Compound; Space group; Case; Method; Remark; Result; measured
Nb3Si2; P4/mbm; +1.6% biaxial strain in the (100) plane; r2SCAN; -; volume 16.2 Å³ per atom; -
Zn3MgO; Pm-3m, cubic; -; HSE06; -; calculated band gap 0.00 eV; -
RuAsSe; P21; +3% biaxial strain in the (001) plane, other dimensions held; HSE06; -; "mean distance to the nearest neighbour 2.456 Å; shortest distance from Se to its first shell of neighbours 2.426 Å; longest distance from Se to its first shell of neighbours 2.640 Å"; -
HgAlBSnO6; R3; -; RPA@r2SCAN; doubtful: it includes the strain energy of another functional's geometry; energy of formation -1.93 eV per atom; -
CuSbAs2; I-42d; -; SevenNet-0 (machine-learned potential); -; lowest optical phonon at the zone centre (negative if imaginary) 24.09 cm⁻¹; -
MoCo7; P-6m2, hexagonal; -; vdW-DF-C09; doubtful: it includes the strain energy of another functional's geometry; energy of formation 0.00 eV per atom; -
GaAlAsSb; P3m1; -; PET-OMAD-S (machine-learned potential); -; energy of formation -0.19 eV per atom; -
double perovskite Ba2MgWO6; Fm-3m; -; SevenNet-l3i5 (machine-learned potential); -; bulk modulus 119 GPa; bulk modulus = 137 GPa (powder, high-pressure equation of state)
Fe5Ge; P-3m1; -; LDA+SOC; -; "density of states within about 0.2 eV of the Fermi level 0.921 states/eV per atom; largest spin moment on one atom 2.375 μB; largest orbital moment on one atom, in size 0.060 μB"; -
KNaBeGeBr6; R3, rhombohedral; on the lattice of KNaBeGeCl6; r2SCAN; -; mean electron mass 0.99 electron masses; -
Zr3MoSe2Te6; P2/m, monoclinic; -; r2SCAN+rVV10; -; mean distance from the Mo site to its 6 nearest neighbours 2.797 Å; -
MnP-type molybdenum monoarsenide; Pnma, orthorhombic; -2% biaxial strain in the (001) plane; PBEsol+DMFT; -; "largest lasting moment of a d shell in the paramagnet 0.134 μB; largest instantaneous moment of a d shell 1.760 μB; mass enhancement of the quasiparticles 1.139"; -
CClN; I4mm, tetragonal; -; PET-OMat-S+D3(BJ) (machine-learned potential); -; volume 25.4 Å³ per atom; CClN (Pmmn): volume = 21.63 Å³/atom (diffraction)
Ti3Ni2Si3Ge; Cm, monoclinic; on the lattice of Hf3Ni2Si3Ge; HSE06; -; density of states within about 0.2 eV of the Fermi level 0.397 states/eV per atom; -
CsScMnI6; P312, trigonal; +3% biaxial strain in the (0001) plane, other dimensions held; B1WC; -; largest spin moment on one atom 4.478 μB; -
Fe4CoGe2; R-3m, rhombohedral; -; MACE-MPA-0 (machine-learned potential); -; volume 12.1 Å³ per atom; -